| crystal | space group | system | method | volume [Å³/atom] | experiment |
|---|---|---|---|---|---|
| AgCaSb | P63mc, hexagonal | - | r2SCAN | 25.1 | AgCaSb (Pnma): volume = 24.75 Å³/atom (diffraction) |
| Sr2SeF2 | I4/mmm, tetragonal | - | PBEsol+D4+SOC | 19.8 | - |
| TlLi2PO4 | I-42m, tetragonal | - | PBEsol | 12.4 | - |
| ordered Ge0.25Si0.75 | P-4m2, tetragonal | -1.5% equibiaxial strain in (001) | PBEsol | 20.3 | - |